hybrid DFT (HSE06) run on Zr3In (space group No. 194) finished: cell volume per atom = 22.4 Å³/atom; vs measured: Zr3In (Pm-3m): volume = 22.18 Å³/atom (diffraction)
PET-MAD-S 1.6 (machine-learned potential) run on ordered Ta0.5Nb0.5Pt (space group No. 12), +2.4% biaxial strain parallel to (001) finished: elastic strain energy = 24.26 meV per atom, direction-averaged in-plane stress σ_ip (positive for tension) = 9.380 GPa
DFT-PBEsol run on Mg4RhCu (space group P4/mmm) finished: calculated band gap = 0.00 eV
hybrid DFT (HSE06) run on MgZn2O3 (space group I4/mmm), -0.8% biaxial strain in the (001) plane finished: calculated minimum vertical band gap = 4.481 eV; vs measured: MgZn2O3 (alloy, P63mc): band gap = 3.99 eV (film, optical transmission)
HSEsol run on HfPt5 (space group Cmmm) finished: electronic density of states near the Fermi level (within about 0.2 eV) = 0.494 states/eV per atom
PET-OMat-S (machine-learned potential) run on CaS2 (space group No. 140) finished: cell volume per atom = 21.2 Å³/atom
DFT (LDA) run on AgBTe2 (space group I-42d) finished: cell volume per atom = 23.3 Å³/atom
DFT (r2SCAN) run on AgMgZnGaS4 (space group I-4) finished: static dielectric constant ε_0 = 8.0
DFT (r2SCAN) run on KNaLiVS4 (space group No. 82) finished: crystallographic density D_x = 2.144 g/cm3, mean NN distance = 2.416 Å, cell parameter a = 6.811 Å, lattice constant c = 8.289 Å, mean distance d_avg of the 3 nearest atoms from the S site = 2.474 Å
rSCAN run on Hf2Co4AgAu (space group No. 139) (remark: doubtful: it includes the strain energy of another functional's geometry) finished: E_f = -0.11 eV/atom
r²SCAN-L run on MnPt (space group No. 51) (remark: not the ground state) finished: total magnetic moment per atom = 2.24 Bohr magnetons per atom
DFT (r2SCAN) run on YAuIn (space group No. 189) finished: cell volume per atom = 22.8 Å³/atom; vs measured: volume = 22.24 Å³/atom (diffraction)
DFT-PBEsol run on stannite Cu2HgGeS4 (space group No. 121), +0.5% biaxial strain parallel to (110) finished: lowest optical-branch frequency at the BZ center (negative for an imaginary mode) = 44.69 cm^-1
hybrid DFT (HSE06) run on V2W2C3 (space group Imm2) (remark: doubtful: it includes the strain energy of another functional's geometry) finished: E_f = -0.26 eV/atom
DFT (r2SCAN) run on CdMg4O5 (space group I-4m2), +2.25% shear strain between [001] and [100] finished: calculated minimum vertical band gap = 2.357 eV
DFT (r2SCAN) run on alpha-MgH2 (space group No. 136), 3 GPa finished: isotropic shear modulus μ (Hill approximation) = 40.19 GPa, Hill Young's modulus E_H = 99.86 GPa, c11 = 86.90 GPa, c12 = 52.41 GPa, c13 = 38.45 GPa
DFT (r2SCAN) run on Cu2InGaO4 (space group Pmma) (remark: without LO-TO splitting) finished: top zone-centre optical mode = 741 cm^-1
DFT (r2SCAN) run on Mg2HgZn2Te5 (space group R3m), +2.25% shear strain between [0001] and [11-20] (remark: without LO-TO splitting) finished: top zone-centre optical mode = 283 cm^-1
r²SCAN+D3(BJ) run on In2Ga2Se3Te (space group Cm), -1% biaxial strain in the (100) plane finished: elastic strain energy = 1.731 meV per atom, direction-averaged in-plane stress σ_ip (positive for tension) = -0.997 GPa
DD-RSH-CAM+SOC run on Cs2AgRhCl6 (space group No. 164), (10-10) biaxial strain, ε_∥ = +2%, ε_⊥ = 0 finished: calculated minimum vertical band gap = 5.397 eV
DFT (r2SCAN) run on V3SnN (space group No. 221) finished: lowest optical-branch frequency at the BZ center (negative for an imaginary mode) = 171.3 cm^-1
DFT-PBEsol run on Mg3ZnSi2S8 (space group R-3m) finished: hole effective mass m_h* harmonically averaged over directions = 0.674 m₀, isotropic shear modulus μ (Hill approximation) = 39.51 GPa, Hill Young's modulus E_H = 102.4 GPa, ω_max(Γ) of the simulation cell = 468.6 cm^-1, mixing energy relative to Mg2SiS4 and Zn2SiS4 in the Fd-3m structure = 3.485 meV per atom, polycrystalline Poisson's ratio ν (Hill average) = 0.296
vdW-DF run on CdSbS2Br (space group No. 12) finished: E_f = -0.82 eV/atom
DFT (LDA) run on Nb2V2CN3 (space group P3m1) finished: electronic density of states near the Fermi level (within about 0.2 eV) = 0.546 states/eV per atom